Relaxed structures from a DFT study of Fe on B's site in BP (F-43m)

They can include metastable forms and reference structures, such as a clean host or a free molecule. Learned potentials proposed many of the starting structures, and made any amorphous part.

A periodic cell (B26FeP27, charge -1), relaxed in HSE06 with forces of up to 0.14 eV/Å left:
54
Lattice="-6.8043 0 6.8043 0 6.8043 6.8043 -6.8043 6.8043 0" pbc="T T T"
B -2.336 2.34 0.029
B -4.468 4.468 0.028
B -4.546 2.258 2.304
B -2.256 4.548 2.303
B -9.06 6.798 2.262
P -3.401 3.403 3.418
P -5.673 5.673 3.39
P -7.935 7.937 3.39
B -6.834 2.308 4.544
B -9.071 4.538 4.542
B -4.544 4.546 4.55
B -11.31 6.778 4.547
B -6.803 6.805 4.54
B -2.298 6.833 4.546
B -9.063 9.064 4.549
B -4.536 9.072 4.543
B -6.773 11.303 4.545
P -5.676 3.408 5.673
P -7.936 5.673 5.67
P -3.405 5.678 5.674
P -10.202 7.933 5.673
P -5.671 7.937 5.671
P -7.932 10.202 5.673
B -4.538 2.267 6.804
B -6.806 4.542 6.821
B -2.264 4.539 6.804
B -9.068 6.802 6.821
B -4.539 6.809 6.821
B -6.8 9.069 6.821
P -7.941 3.41 7.95
P -10.199 5.666 7.95
P -12.49 7.922 7.918
P -10.206 10.207 7.928
P -5.665 10.2 7.95
P -7.92 12.492 7.918
P -5.671 5.674 7.951
P -7.936 7.937 7.951
P -3.408 7.944 7.95
B -11.351 6.812 9.066
B -6.803 6.805 9.104
B -13.598 9.061 9.065
B -9.075 9.079 9.08
B -11.335 11.336 9.08
B -6.814 11.354 9.064
P -7.925 5.681 10.249
P -10.221 7.935 10.19
P -5.682 7.93 10.249
P -12.477 10.188 10.188
P -7.933 10.228 10.187
P -10.191 12.479 10.191
P -8.112 8.125 12.453
P -10.207 10.208 12.479
P -12.304 12.295 12.459
Fe -6.806 6.807 13.334

A periodic cell (B26FeP27, charge -3), relaxed in HSE06 with forces of up to 0.18 eV/Å left:
54
Lattice="-6.8043 0 6.8043 0 6.8043 6.8043 -6.8043 6.8043 0" pbc="T T T"
B -2.296 2.301 0.006
B -4.493 4.491 0.006
B -6.819 4.553 2.266
B -9.037 6.775 2.265
P -3.395 3.396 3.398
P -5.665 5.666 3.384
P -7.928 7.93 3.384
B -9.067 4.528 4.54
B -6.796 6.798 4.541
B -9.059 9.061 4.549
B -4.533 4.536 4.55
P -5.663 3.382 5.665
P -7.935 5.661 5.668
P -3.378 5.667 5.667
P -10.214 7.929 5.666
P -5.658 7.935 5.667
P -7.929 10.213 5.665
B -6.797 4.524 6.813
B -9.071 6.798 6.815
B -4.522 6.798 6.815
B -11.352 9.049 6.828
B -6.795 9.072 6.814
B -9.045 11.351 6.828
P -7.931 3.378 7.942
P -10.218 5.662 7.94
P -5.661 5.664 7.943
P -12.529 7.876 7.918
P -7.931 7.932 7.943
P -3.374 7.933 7.939
P -10.198 10.2 7.923
P -5.661 10.218 7.943
P -7.868 12.524 7.918
B -9.048 4.548 9.076
B -11.359 6.821 9.069
B -6.796 6.798 9.097
B -13.578 9.043 9.07
B -4.544 9.047 9.076
B -9.069 9.071 9.085
B -11.328 11.329 9.084
P -7.932 5.663 10.233
P -10.21 7.921 10.189
P -5.659 7.933 10.233
P -12.474 10.191 10.191
P -7.922 10.21 10.191
P -10.187 12.479 10.188
B -9.088 6.831 11.331
B -11.33 9.068 11.345
B -6.829 9.094 11.33
B -13.568 11.306 11.33
B -11.308 13.569 11.331
P -8.067 8.081 12.407
P -12.329 12.319 12.406
P -10.198 10.201 12.485
Fe -6.795 6.797 13.323

A periodic cell (B26FeP27, charge -3), relaxed in HSE06:
54
Lattice="-6.8043 0 6.8043 0 6.8043 6.8043 -6.8043 6.8043 0" pbc="T T T"
B -6.809 4.537 2.277
B -9.054 6.784 2.276
B -4.539 6.811 2.276
B -6.783 9.059 2.277
P -3.394 3.396 3.397
P -5.664 5.665 3.394
P -7.928 7.93 3.394
B -9.066 4.528 4.547
B -4.526 9.068 4.547
B -4.532 4.535 4.553
B -6.796 6.798 4.552
B -9.061 9.062 4.552
P -5.671 3.388 5.665
P -7.935 5.661 5.666
P -3.384 5.674 5.666
P -10.208 7.922 5.666
P -5.658 7.935 5.666
P -7.921 10.207 5.665
B -9.101 2.303 6.804
B -6.801 4.527 6.817
B -9.068 6.793 6.819
B -4.525 6.803 6.819
B -11.354 9.046 6.82
B -6.791 9.068 6.818
B -4.492 11.292 6.803
B -9.043 11.354 6.82
P -7.935 3.385 7.931
P -10.211 5.659 7.931
P -5.663 5.667 7.931
P -7.93 7.929 7.931
P -3.381 7.936 7.931
P -10.198 10.2 7.916
P -5.657 10.211 7.932
P -12.509 7.896 7.957
P -7.888 12.504 7.957
B -9.056 4.539 9.078
B -6.796 6.798 9.086
B -9.067 9.069 9.076
B -4.536 9.056 9.077
B -11.33 11.331 9.076
P -7.929 5.665 10.212
P -10.211 7.925 10.187
P -5.663 7.931 10.212
P -12.473 10.187 10.186
P -7.924 10.213 10.186
P -10.186 12.475 10.187
B -9.093 6.827 11.321
B -6.824 9.099 11.32
B -13.573 11.301 11.32
B -11.304 13.573 11.322
P -8.071 8.084 12.392
P -12.326 12.316 12.392
P -10.198 10.2 12.483
Fe -6.796 6.798 13.387

A periodic cell (B26FeP27, charge -2, net moment 1 μB), relaxed in HSE06 with forces of up to 0.15 eV/Å left:
54
Lattice="-6.8043 0 6.8043 0 6.8043 6.8043 -6.8043 6.8043 0" pbc="T T T"
B -2.308 2.308 0.006
B -6.821 4.545 2.289
B -2.265 4.542 2.284
B -9.061 6.787 2.287
B -4.553 6.818 2.287
B -6.793 9.06 2.289
P -3.405 3.4 3.415
P -5.673 5.669 3.41
P -7.941 7.936 3.41
B -9.077 4.533 4.548
B -4.537 9.073 4.548
B -6.781 11.304 4.526
B -4.54 4.538 4.566
B -6.807 6.803 4.558
B -9.072 9.069 4.566
P -5.68 3.39 5.679
P -7.944 5.666 5.679
P -3.391 5.677 5.681
P -10.221 7.929 5.679
P -5.67 7.939 5.68
P -7.933 10.217 5.681
B -6.808 4.532 6.825
B -9.079 6.801 6.825
B -4.535 6.805 6.826
B -11.364 9.051 6.832
B -6.805 9.073 6.825
B -4.501 11.298 6.809
B -9.054 11.358 6.834
P -7.94 3.388 7.948
P -10.225 5.669 7.948
P -3.388 7.936 7.948
P -10.209 10.204 7.928
P -5.673 10.219 7.948
P -5.671 5.667 7.952
P -12.52 7.902 7.969
P -7.943 7.938 7.952
P -7.898 12.508 7.968
B -6.806 6.803 9.099
B -9.081 9.077 9.087
B -4.545 9.063 9.087
B -11.337 11.333 9.087
P -7.938 5.671 10.233
P -10.223 7.929 10.197
P -5.674 7.935 10.233
P -12.485 10.19 10.197
P -7.933 10.219 10.197
P -10.195 12.481 10.198
B -9.106 6.83 11.33
B -6.833 9.106 11.331
B -11.312 13.58 11.331
P -8.084 8.09 12.401
P -12.335 12.319 12.401
P -10.209 10.205 12.491
Fe -6.807 6.803 13.391

A periodic cell (B26FeP27, charge -1, net moment 2 μB), relaxed in HSE06:
54
Lattice="-6.8043 0 6.8043 0 6.8043 6.8043 -6.8043 6.8043 0" pbc="T T T"
B -6.804 4.525 2.3
B -9.079 6.803 2.298
B -4.528 6.807 2.298
B -6.803 9.086 2.3
P -3.401 3.403 3.403
P -5.668 5.67 3.411
P -7.939 7.941 3.411
B -9.074 4.535 4.54
B -4.534 4.537 4.556
B -6.804 6.805 4.551
B -9.073 9.073 4.556
P -5.678 3.394 5.669
P -7.941 5.669 5.671
P -3.389 5.68 5.67
P -10.218 7.931 5.67
P -5.666 7.942 5.671
P -7.929 10.217 5.669
B -6.805 4.534 6.813
B -9.077 6.804 6.813
B -4.53 6.807 6.813
B -11.354 9.062 6.815
B -6.803 9.077 6.813
B -9.058 11.353 6.815
P -7.939 3.393 7.933
P -10.22 5.67 7.932
P -5.668 5.671 7.937
P -7.939 7.94 7.937
P -3.387 7.94 7.932
P -10.206 10.208 7.928
P -5.669 10.218 7.933
P -12.449 7.972 8.041
P -7.963 12.443 8.041
B -9.071 4.54 9.072
B -6.804 6.805 9.078
B -9.073 9.075 9.078
B -4.536 9.071 9.072
B -11.339 11.34 9.078
P -7.938 5.671 10.205
P -10.208 7.929 10.2
P -5.669 7.94 10.206
P -12.484 10.204 10.199
P -7.927 10.211 10.199
P -10.203 12.486 10.2
B -9.094 6.821 11.316
B -11.338 9.076 11.344
B -6.819 9.1 11.314
B -13.593 11.315 11.314
B -11.317 13.594 11.316
P -8.042 8.054 12.369
P -12.37 12.361 12.369
P -10.206 10.208 12.484
Fe -6.804 6.805 13.558
B -9.092 9.097 13.592
B -11.32 11.318 13.592

A periodic cell (B26FeP27, charge -1), relaxed in DD-RSH-CAM with forces of up to 0.10 eV/Å left:
54
Lattice="-6.8043 0 6.8043 0 6.8043 6.8043 -6.8043 6.8043 0" pbc="T T T"
B -2.329 2.332 0.024
B -4.475 4.475 0.023
B -4.547 2.259 2.298
B -6.815 4.547 2.267
B -2.256 4.548 2.298
B -9.063 6.795 2.268
P -3.401 3.403 3.414
P -5.673 5.675 3.391
P -7.934 7.936 3.391
B -6.832 2.31 4.538
B -9.072 4.538 4.546
B -4.543 4.545 4.55
B -11.306 6.778 4.54
B -6.804 6.805 4.543
B -2.301 6.832 4.54
B -4.535 9.073 4.546
B -6.774 11.301 4.539
B -9.064 9.065 4.55
P -5.674 3.406 5.675
P -7.936 5.673 5.672
P -3.403 5.676 5.675
P -10.204 7.935 5.675
P -5.671 7.937 5.672
P -7.933 10.205 5.675
B -6.806 4.541 6.822
B -9.069 6.802 6.822
B -4.538 6.809 6.822
B -11.34 9.074 6.815
B -6.801 9.07 6.822
B -9.071 11.341 6.815
P -7.941 3.406 7.949
P -10.203 5.666 7.949
P -12.475 7.937 7.937
P -3.404 7.944 7.95
P -10.206 10.208 7.926
P -5.666 10.205 7.948
P -7.936 12.478 7.937
P -5.67 5.672 7.95
P -7.937 7.938 7.95
B -11.348 6.816 9.072
B -6.803 6.805 9.1
B -13.596 9.064 9.071
B -9.076 9.078 9.083
B -11.335 11.336 9.084
P -7.926 5.68 10.243
P -10.221 7.93 10.192
P -5.681 7.93 10.243
P -12.483 10.188 10.19
P -7.929 10.227 10.189
P -10.19 12.484 10.193
P -8.117 8.129 12.418
P -12.297 12.289 12.421
P -10.206 10.208 12.49
Fe -6.806 6.807 13.34

A periodic cell (B26FeP27, charge -3), relaxed in DD-RSH-CAM:
54
Lattice="-6.8043 0 6.8043 0 6.8043 6.8043 -6.8043 6.8043 0" pbc="T T T"
B -2.318 2.324 0.028
B -4.47 4.467 0.028
B -9.052 6.791 2.262
P -3.393 3.396 3.393
P -5.665 5.668 3.379
P -7.928 7.929 3.379
B -6.827 2.298 4.535
B -9.064 4.531 4.548
B -4.535 4.535 4.543
B -11.305 6.768 4.539
B -6.796 6.798 4.543
B -2.287 6.827 4.539
B -9.057 9.06 4.544
B -4.528 9.065 4.548
B -6.765 11.298 4.535
P -5.665 3.4 5.665
P -7.935 5.661 5.659
P -3.398 5.668 5.664
P -10.195 7.927 5.665
P -5.657 7.935 5.66
P -7.928 10.196 5.665
B -6.801 4.534 6.82
B -9.06 6.794 6.82
B -4.531 6.802 6.82
B -11.337 9.061 6.815
B -6.792 9.062 6.819
B -9.059 11.339 6.815
P -7.943 3.4 7.937
P -10.193 5.653 7.936
P -5.66 5.666 7.936
P -12.486 7.911 7.924
P -7.933 7.93 7.936
P -3.399 7.943 7.936
P -10.198 10.2 7.921
P -5.65 10.196 7.937
P -7.91 12.489 7.924
B -9.04 4.554 9.098
B -11.345 6.805 9.066
B -6.796 6.798 9.091
B -4.552 9.042 9.098
B -13.592 9.055 9.064
B -9.066 9.07 9.084
B -11.331 11.331 9.085
B -6.805 11.345 9.065
P -7.924 5.671 10.227
P -10.21 7.924 10.184
P -5.669 7.925 10.227
P -12.47 10.187 10.183
P -7.927 10.213 10.184
P -10.187 12.476 10.184
P -8.109 8.124 12.41
P -12.288 12.276 12.41
P -10.198 10.2 12.483
Fe -6.797 6.798 13.301

A periodic cell (B26FeP27, charge -3, net moment 2 μB), relaxed in DD-RSH-CAM:
54
Lattice="-6.8043 0 6.8043 0 6.8043 6.8043 -6.8043 6.8043 0" pbc="T T T"
P -3.394 3.396 3.379
P -5.667 5.668 3.38
P -7.926 7.928 3.38
B -9.068 4.526 4.542
B -4.531 4.535 4.535
B -6.796 6.798 4.543
B -9.061 9.06 4.535
P -5.667 3.393 5.658
P -7.934 5.66 5.656
P -3.388 5.67 5.659
P -10.205 7.926 5.659
P -5.658 7.936 5.656
P -7.925 10.203 5.658
B -6.8 4.53 6.809
B -9.064 6.794 6.809
B -4.529 6.802 6.809
B -11.313 9.089 6.818
B -6.793 9.065 6.809
B -9.083 11.311 6.818
P -7.933 3.388 7.92
P -10.208 5.663 7.92
P -5.662 5.665 7.924
P -7.931 7.931 7.924
P -3.384 7.933 7.92
P -10.198 10.2 7.909
P -5.66 10.208 7.92
P -12.385 8.016 8.023
P -8.012 12.384 8.023
B -9.057 4.539 9.068
B -11.312 6.812 9.095
B -6.796 6.798 9.071
B -13.587 9.088 9.092
B -9.063 9.066 9.075
B -4.535 9.057 9.068
B -11.334 11.335 9.075
B -6.81 11.312 9.092
B -9.085 13.588 9.095
P -7.927 5.668 10.2
P -10.196 7.916 10.195
P -5.666 7.928 10.2
P -12.483 10.202 10.195
P -7.914 10.198 10.195
P -10.2 12.484 10.195
B -9.086 6.825 11.319
B -11.329 9.07 11.346
B -6.821 9.091 11.32
B -13.575 11.31 11.32
B -11.31 13.575 11.319
P -8.035 8.043 12.368
P -12.362 12.358 12.368
P -10.198 10.2 12.479
Fe -6.796 6.798 13.577
B -9.085 9.09 13.591
B -11.311 11.311 13.591

A periodic cell (B26FeP27, charge -2, net moment 1 μB), relaxed in DD-RSH-CAM with forces of up to 0.26 eV/Å left:
54
Lattice="-6.8043 0 6.8043 0 6.8043 6.8043 -6.8043 6.8043 0" pbc="T T T"
B -4.517 4.511 0.006
B -9.08 6.781 2.301
B -4.552 6.824 2.28
B -6.789 9.066 2.28
P -3.405 3.404 3.409
P -5.683 5.673 3.397
P -7.937 7.932 3.397
B -9.078 4.533 4.556
B -4.542 4.546 4.555
B -6.807 6.806 4.555
B -9.064 9.073 4.554
B -4.541 9.075 4.554
P -5.675 3.395 5.675
P -7.942 5.67 5.679
P -3.393 5.676 5.681
P -10.212 7.94 5.673
P -5.673 7.94 5.681
P -7.938 10.223 5.682
B -6.805 4.535 6.821
B -9.078 6.806 6.822
B -4.536 6.806 6.823
B -11.338 9.078 6.834
B -6.808 9.078 6.823
B -9.082 11.336 6.845
P -7.939 3.389 7.939
P -10.223 5.673 7.944
P -5.672 5.67 7.949
P -7.943 7.94 7.95
P -3.386 7.933 7.943
P -10.211 10.205 7.929
P -5.681 10.225 7.948
P -12.466 7.959 7.958
P -7.974 12.441 8.018
B -9.068 4.543 9.082
B -6.805 6.808 9.095
B -9.08 9.074 9.092
B -4.543 9.068 9.08
B -11.34 11.339 9.091
B -6.838 11.33 9.108
P -7.942 5.676 10.226
P -10.226 7.921 10.201
P -5.671 7.94 10.229
P -12.494 10.196 10.2
P -7.927 10.204 10.216
P -10.198 12.49 10.205
B -9.102 6.838 11.333
B -6.835 9.096 11.34
B -13.588 11.318 11.331
B -11.299 13.586 11.319
P -12.307 12.33 12.349
P -8.049 8.061 12.399
P -10.211 10.206 12.5
Fe -6.813 6.731 13.452
B -9.095 9.095 13.603

A periodic cell (B26FeP27, charge -2, net moment 3 μB), relaxed in DD-RSH-CAM with forces of up to 0.16 eV/Å left:
54
Lattice="-6.8043 0 6.8043 0 6.8043 6.8043 -6.8043 6.8043 0" pbc="T T T"
P -3.406 3.401 3.403
P -5.676 5.674 3.389
P -7.935 7.932 3.388
B -9.075 4.532 4.544
B -4.545 4.542 4.549
B -6.806 6.803 4.545
B -9.07 9.063 4.547
B -4.537 9.073 4.544
B -6.785 11.314 4.527
P -5.672 3.39 5.673
P -7.942 5.668 5.672
P -3.392 5.668 5.672
P -10.222 7.938 5.673
P -5.671 7.938 5.672
P -7.943 10.213 5.672
B -6.804 4.532 6.815
B -9.079 6.806 6.815
B -4.534 6.801 6.815
B -11.326 9.091 6.837
B -6.809 9.074 6.815
B -9.095 11.315 6.835
P -7.935 3.386 7.936
P -10.223 5.674 7.938
P -5.67 5.667 7.945
P -7.944 7.94 7.946
P -3.388 7.932 7.936
P -10.21 10.204 7.912
P -5.676 10.218 7.937
P -12.398 8.021 8.035
P -8.026 12.383 8.035
B -9.071 4.538 9.073
B -11.326 6.822 9.103
B -6.807 6.804 9.089
B -13.592 9.09 9.103
B -9.08 9.077 9.088
B -4.542 9.065 9.073
B -11.338 11.335 9.086
B -6.822 11.323 9.101
B -9.091 13.588 9.103
P -7.941 5.669 10.218
P -10.206 7.916 10.21
P -5.673 7.938 10.219
P -12.496 10.208 10.21
P -7.918 10.206 10.207
P -10.21 12.494 10.211
B -9.096 6.828 11.331
B -6.83 9.096 11.332
B -11.321 13.583 11.332
P -8.048 8.05 12.373
P -12.371 12.358 12.373
P -10.209 10.206 12.491
Fe -6.807 6.802 13.592
B -9.094 9.092 13.595
B -11.322 11.318 13.596

A periodic cell (B26FeP27, charge +1, net moment 4 μB), relaxed in HSE06:
54
Lattice="-6.8043 0 6.8043 0 6.8043 6.8043 -6.8043 6.8043 0" pbc="T T T"
Fe -6.804 6.805 0.043
B -2.295 0.021 2.298
B -4.534 2.271 2.267
B -0.016 2.299 2.299
B -6.787 4.508 2.299
B -2.269 4.536 2.267
B -4.508 6.786 2.298
P -3.401 3.403 3.397
P -5.671 5.672 3.414
P -7.936 7.939 3.414
B -4.516 0.011 4.508
B -2.269 2.272 4.542
B -9.071 4.537 4.542
B -4.534 4.534 4.542
B -6.804 6.805 4.544
B -2.287 6.796 4.508
B -4.536 9.073 4.542
P -5.681 3.409 5.662
P -7.938 5.672 5.668
P -3.408 5.681 5.662
P -10.199 7.93 5.662
P -5.669 7.939 5.668
P -7.927 10.201 5.662
B -4.533 2.272 6.769
B -6.806 4.54 6.807
B -2.27 4.534 6.769
B -9.071 6.803 6.807
B -4.536 6.808 6.807
B -6.802 9.071 6.807
P -7.94 3.407 7.927
P -10.204 5.667 7.927
P -5.673 5.675 7.929
P -7.935 7.935 7.929
P -3.404 7.944 7.927
P -5.667 10.204 7.927
P -10.206 10.208 7.958
P -12.345 8.07 8.106
P -8.067 12.345 8.106
B -4.545 4.547 9.074
B -6.804 6.805 9.07
B -9.062 9.064 9.074
P -7.937 5.671 10.192
P -10.198 7.939 10.211
P -5.671 7.94 10.192
P -12.476 10.215 10.21
P -7.936 10.201 10.21
P -10.214 12.476 10.211
B -6.809 4.517 11.312
B -6.799 9.094 11.312
P -8.051 8.056 12.352
P -12.36 12.359 12.352
P -10.206 10.208 12.478
B -9.093 9.096 13.601
B -11.319 11.319 13.601

A periodic cell (B26FeP27, net moment 3 μB), relaxed in HSE06:
54
Lattice="-6.8043 0 6.8043 0 6.8043 6.8043 -6.8043 6.8043 0" pbc="T T T"
Fe -6.804 6.805 0.026
B -4.535 2.269 2.266
B -6.795 4.513 2.306
B -9.095 6.812 2.306
B -4.512 6.799 2.306
B -6.812 9.097 2.305
P -3.401 3.403 3.398
P -5.669 5.672 3.415
P -7.939 7.939 3.415
B -9.071 4.537 4.544
B -4.532 4.535 4.548
B -6.804 6.805 4.549
B -9.075 9.076 4.548
B -4.536 9.073 4.544
P -5.682 3.401 5.662
P -7.939 5.671 5.671
P -3.398 5.683 5.663
P -10.209 7.928 5.663
P -5.668 7.94 5.671
P -7.926 10.21 5.662
B -4.542 2.264 6.786
B -6.805 4.535 6.809
B -2.261 4.543 6.786
B -9.075 6.803 6.81
B -4.532 6.808 6.809
B -6.802 9.076 6.809
P -7.939 3.398 7.929
P -10.213 5.669 7.929
P -5.671 5.674 7.929
P -7.936 7.937 7.929
P -3.394 7.941 7.929
P -10.206 10.208 7.943
P -5.668 10.213 7.929
P -12.384 8.031 8.087
P -8.028 12.384 8.087
B -9.073 4.537 9.07
B -4.542 4.543 9.072
B -6.804 6.805 9.07
B -9.065 9.068 9.072
P -7.937 5.671 10.195
P -10.2 7.937 10.207
P -5.67 7.939 10.195
P -12.477 10.211 10.206
P -7.935 10.204 10.206
P -10.211 12.478 10.207
B -6.798 4.514 11.307
B -9.093 6.812 11.309
B -4.514 6.799 11.309
B -6.81 9.097 11.307
P -8.035 8.044 12.355
P -12.377 12.371 12.355
P -10.206 10.208 12.48
B -9.087 9.091 13.594
B -11.325 11.324 13.594

A periodic cell (B26FeP27, charge -1, net moment 4 μB), relaxed in HSE06:
54
Lattice="-6.8043 0 6.8043 0 6.8043 6.8043 -6.8043 6.8043 0" pbc="T T T"
Fe -6.804 6.805 0.051
B -6.813 4.514 2.3
P -3.401 3.403 3.394
P -5.673 5.676 3.393
P -7.935 7.934 3.393
B -9.073 4.535 4.544
B -4.539 4.541 4.538
B -6.804 6.805 4.543
B -9.069 9.07 4.538
B -4.534 9.075 4.544
P -5.673 3.399 5.663
P -7.939 5.67 5.668
P -3.397 5.675 5.662
P -10.21 7.936 5.662
P -5.668 7.941 5.668
P -7.934 10.211 5.662
B -4.51 2.295 6.806
B -6.802 4.536 6.808
B -9.073 6.807 6.808
B -4.534 6.804 6.808
B -6.805 9.075 6.808
B -9.097 11.315 6.806
P -7.932 3.394 7.931
P -10.213 5.676 7.932
P -5.668 5.67 7.934
P -7.939 7.94 7.934
P -3.394 7.935 7.932
P -10.206 10.208 7.921
P -5.675 10.216 7.931
P -12.355 8.056 8.052
P -8.057 12.359 8.052
B -9.069 4.539 9.067
B -11.312 6.816 9.107
B -6.804 6.805 9.074
B -13.599 9.097 9.104
B -9.07 9.073 9.078
B -4.538 9.072 9.067
B -11.341 11.342 9.078
B -9.099 13.599 9.108
P -7.937 5.672 10.202
P -10.2 7.929 10.209
P -5.67 7.939 10.202
P -12.485 10.211 10.208
P -7.927 10.204 10.207
P -10.212 12.486 10.209
B -9.09 6.821 11.319
B -6.817 9.093 11.32
B -13.595 11.322 11.32
B -11.321 13.594 11.319
P -8.028 8.034 12.365
P -12.384 12.381 12.365
P -10.206 10.208 12.486
B -9.084 9.087 13.597
B -11.327 11.328 13.597

A periodic cell (B26FeP27, net moment 1 μB), relaxed in HSE06 with forces of up to 0.11 eV/Å left:
54
Lattice="-6.8043 0 6.8043 0 6.8043 6.8043 -6.8043 6.8043 0" pbc="T T T"
B -2.314 2.315 0.012
B -4.489 4.487 0.012
B -2.276 0.003 2.273
B -4.542 2.263 2.288
B -2.261 4.539 2.288
B -4.527 6.799 2.273
P -3.401 3.401 3.41
P -5.675 5.674 3.39
P -7.932 7.932 3.39
B -6.818 2.296 4.533
B -9.069 4.538 4.542
B -4.545 4.542 4.537
B -11.317 6.794 4.536
B -6.804 6.803 4.539
B -2.29 6.812 4.536
B -9.063 9.064 4.537
B -4.538 9.068 4.542
B -6.789 11.31 4.533
P -5.675 3.409 5.666
P -7.936 5.672 5.669
P -3.41 5.673 5.665
P -10.197 7.934 5.665
P -5.671 7.934 5.669
P -7.933 10.197 5.666
B -4.526 2.278 6.785
B -6.803 4.541 6.812
B -2.277 4.524 6.785
B -9.069 6.803 6.812
B -4.538 6.803 6.812
B -6.804 9.065 6.812
P -7.94 3.411 7.936
P -10.196 5.665 7.937
P -5.673 5.674 7.942
P -7.935 7.933 7.942
P -3.411 7.942 7.937
P -10.206 10.205 7.937
P -5.667 10.196 7.936
P -12.422 7.992 7.986
P -7.99 12.419 7.986
B -6.804 2.277 9.078
B -4.537 4.536 9.074
B -6.804 6.803 9.091
B -9.071 9.07 9.074
B -6.803 11.329 9.078
P -7.93 5.674 10.225
P -10.209 7.937 10.199
P -5.677 7.932 10.225
P -12.474 10.2 10.196
P -7.938 10.211 10.196
P -10.202 12.473 10.199
P -8.071 8.079 12.425
P -12.341 12.332 12.425
P -10.206 10.205 12.475
Fe -6.804 6.803 13.518

A periodic cell (B26FeP27, charge +1), relaxed in DD-RSH-CAM:
54
Lattice="-6.8043 0 6.8043 0 6.8043 6.8043 -6.8043 6.8043 0" pbc="T T T"
Fe -6.803 6.805 0.118
B -2.294 0.024 2.288
B -4.537 2.27 2.267
B -0.015 2.296 2.288
B -6.788 4.511 2.289
B -4.509 6.783 2.288
P -3.402 3.403 3.393
P -5.673 5.674 3.401
P -7.934 7.937 3.401
B -4.53 0.016 4.526
B -6.796 2.276 4.525
B -2.265 2.269 4.533
B -9.07 4.538 4.541
B -4.538 4.538 4.533
B -0.007 4.531 4.526
B -6.804 6.805 4.538
B -2.273 6.79 4.526
B -4.537 9.073 4.542
P -5.677 3.412 5.658
P -7.937 5.673 5.664
P -3.413 5.678 5.658
P -10.194 7.933 5.658
P -5.671 7.938 5.664
P -7.93 10.198 5.658
B -4.513 2.291 6.765
B -6.804 4.54 6.806
B -2.289 4.516 6.765
B -9.07 6.804 6.806
B -4.538 6.807 6.806
B -6.803 9.071 6.806
P -7.941 3.408 7.924
P -10.2 5.664 7.924
P -5.673 5.676 7.929
P -7.934 7.935 7.929
P -3.407 7.946 7.924
P -5.666 10.203 7.924
P -12.352 8.06 8.047
P -10.205 10.208 7.951
P -8.06 12.356 8.046
B -9.07 4.536 9.072
B -4.543 4.544 9.075
B -6.804 6.806 9.074
B -9.064 9.066 9.074
P -7.936 5.67 10.195
P -10.197 7.943 10.213
P -5.671 7.941 10.195
P -12.472 10.216 10.211
P -7.94 10.199 10.21
P -10.215 12.472 10.212
P -8.002 8.003 12.41
P -12.41 12.412 12.41
P -10.205 10.207 12.47
B -9.09 9.092 13.602
B -11.322 11.323 13.602

A periodic cell (B26FeP27, charge +1, net moment 4 μB), relaxed in DD-RSH-CAM with forces of up to 0.19 eV/Å left:
54
Lattice="-6.8043 0 6.8043 0 6.8043 6.8043 -6.8043 6.8043 0" pbc="T T T"
Fe -6.804 6.805 0.064
B -2.3 0.018 2.299
B -4.535 2.27 2.269
B -0.013 2.303 2.299
B -6.79 4.504 2.298
B -2.268 4.537 2.269
B -4.503 6.788 2.299
P -3.401 3.403 3.398
P -5.674 5.675 3.409
P -7.934 7.936 3.409
B -4.513 0.008 4.508
B -6.802 2.293 4.508
B -2.267 2.27 4.537
B -9.068 4.541 4.544
B -4.536 4.537 4.537
B -6.803 6.806 4.543
B -2.29 6.799 4.508
B -4.54 9.069 4.543
P -5.679 3.411 5.662
P -7.936 5.674 5.669
P -3.409 5.68 5.662
P -10.198 7.931 5.662
P -5.671 7.937 5.67
P -7.928 10.2 5.662
B -4.527 2.279 6.767
B -6.805 4.54 6.806
B -2.276 4.528 6.767
B -9.07 6.803 6.806
B -4.537 6.808 6.806
B -6.802 9.071 6.806
P -7.939 3.408 7.926
P -10.201 5.668 7.926
P -5.675 5.678 7.927
P -7.933 7.933 7.927
P -3.406 7.943 7.926
P -5.668 10.202 7.926
P -10.206 10.207 7.956
P -12.324 8.089 8.113
P -8.087 12.326 8.113
B -4.548 4.549 9.068
B -6.804 6.805 9.071
B -9.059 9.062 9.068
P -7.935 5.673 10.196
P -10.195 7.94 10.212
P -5.673 7.938 10.196
P -12.474 10.216 10.211
P -7.937 10.199 10.211
P -10.216 12.475 10.213
B -6.806 4.514 11.312
P -8.059 8.063 12.349
P -12.353 12.352 12.349
P -10.206 10.207 12.475
B -9.097 9.101 13.601
B -11.314 11.315 13.601

A periodic cell (B26FeP27, net moment 1 μB), relaxed in DD-RSH-CAM:
54
Lattice="-6.8043 0 6.8043 0 6.8043 6.8043 -6.8043 6.8043 0" pbc="T T T"
B -2.312 2.316 0.01
B -4.491 4.491 0.01
B -2.278 0.008 2.277
B -4.543 2.261 2.287
B -6.8 4.524 2.278
B -2.26 4.545 2.287
B -4.525 6.799 2.277
P -3.401 3.403 3.404
P -5.674 5.675 3.393
P -7.933 7.936 3.393
B -6.819 2.298 4.531
B -9.071 4.538 4.541
B -4.541 4.543 4.539
B -11.317 6.795 4.533
B -6.804 6.805 4.539
B -2.291 6.816 4.533
B -9.066 9.068 4.539
B -4.537 9.073 4.541
B -6.788 11.313 4.531
P -5.677 3.412 5.665
P -7.937 5.673 5.666
P -3.408 5.678 5.666
P -10.199 7.933 5.665
P -5.67 7.938 5.666
P -7.93 10.199 5.665
B -4.523 2.284 6.786
B -6.805 4.543 6.813
B -2.28 4.523 6.786
B -9.068 6.804 6.814
B -4.539 6.807 6.814
B -6.802 9.068 6.813
P -7.942 3.412 7.936
P -10.199 5.665 7.936
P -5.671 5.674 7.942
P -7.936 7.937 7.942
P -3.409 7.945 7.936
P -10.206 10.208 7.933
P -5.665 10.199 7.936
P -12.394 8.023 8.015
P -8.018 12.392 8.015
B -6.808 2.283 9.082
B -6.804 6.805 9.089
B -9.071 9.074 9.079
B -11.34 11.341 9.079
P -7.929 5.678 10.225
P -10.209 7.934 10.201
P -5.678 7.933 10.225
P -12.48 10.201 10.199
P -7.931 10.214 10.199
P -10.202 12.481 10.201
P -8.087 8.097 12.402
P -12.325 12.318 12.402
P -10.206 10.207 12.479
Fe -6.804 6.805 13.536
